Simulation summary

hexagonal Hf4AlN3 (space group No. 194), (0001) plane strained biaxially by +0.5% | PET-OMAD-S (machine-learned potential) | volume: 13.5 Å³ per atom
C15 HfCr2 | r²SCAN | volume: 14.5 Å³ per atom
orthorhombic hafnium(IV) silicate (space group No. 65) | CHGNet 0.3.0 (machine-learned potential) | volume: 10.3 Å³ per atom [experiment: HfSiO4 (I41/amd): volume = 10.73 Å³/atom (diffraction)]
orthorhombic TaNb2C3 (space group No. 71), (001) plane strained biaxially by +1% | PW91 | volume: 11.5 Å³ per atom
SrAl2Si2 (space group P-3m1), +3% biaxial strain in the (0001) plane | PET-MAD-S 1.6 (machine-learned potential) | volume: 23.6 Å³ per atom
tetragonal tungsten silicide, -2% [100] uniaxial strain | MACE-MPA-0 (machine-learned potential) | volume: 13.4 Å³ per atom [experiment: unstrained WSi2 (I4/mmm): volume = 13.48 Å³/atom (diffraction)]
orthorhombic ScMnNi2P2 (space group No. 31), (001) plane strained biaxially by +2% | GGA-PBEsol | volume: 12.8 Å³ per atom
Mg3CdHgSSe4 (space group Pm), -1.2% biaxial strain in the (001) plane | MACE-MPA-0 (machine-learned potential) | volume: 27.3 Å³ per atom
orthorhombic Rb2Ge2Br3I3 (space group No. 47), P = 1.5 GPa | GGA-PBE | volume: 36.2 Å³ per atom
cubic Pb2SnTiO6 (space group No. 225) | GGA-PBEsol | volume: 12.8 Å³ per atom
monoclinic Ir2Pt2GeSi3 (space group No. 6) | SevenNet-0 (machine-learned potential) | volume: 15.6 Å³ per atom
rhombohedral PdAu (space group No. 166), (0001) plane strained biaxially by -0.5% | EAM (force field) | volume: 15.8 Å³ per atom
orthorhombic Co5CuSn2 (space group No. 25) | PET-OMat-S (machine-learned potential) | volume: 13.2 Å³ per atom
Li2MnO2 (space group Immm) | MACE-MPA-0 (machine-learned potential) (remark: not the ground state; doubtful: it relaxed to a cell whose proportions differ from the given one's by over 8%) | volume: 10.9 Å³ per atom [experiment: Li2MnO2 (P-3m1): volume = 9.38 Å³/atom (diffraction)]
orthorhombic Hf4CN2 (space group No. 67), P = 5 GPa | GGA-PBEsol | volume: 13.0 Å³ per atom
Cu2FeOF5 (space group P31) | PBE+U | volume: 11.5 Å³ per atom
rhombohedral In3GaO6 (space group No. 146) | SevenNet-l3i5 (machine-learned potential) | volume: 12.4 Å³ per atom
Sb2AsPO10 (space group C2) | GGA-PBE | volume: 13.5 Å³ per atom
hexagonal BiVO2Se2 (space group No. 187) | PBE+D3(BJ) | volume: 16.5 Å³ per atom
trigonal ZrMoN2 (space group No. 164), (0001) plane strained biaxially by -3% | GGA-PBE | volume: 10.7 Å³ per atom
monoclinic LuScSi2O7 (space group No. 5), (010) plane strained biaxially by -1.6% | GGA-PBE | volume: 12.1 Å³ per atom
orthorhombic GeSiO4 (space group No. 65), (001) plane strained biaxially by -3% | rigid-ion Morse (force field) | volume: 8.5 Å³ per atom
Ruddlesden–Popper Sr4Ti3O10, +0.8% [100] uniaxial strain | GGA-PBEsol | volume: 12.6 Å³ per atom
Ti2WAl5 (space group Pmm2), -2% biaxial strain in the (001) plane | GGA-PBEsol | volume: 15.1 Å³ per atom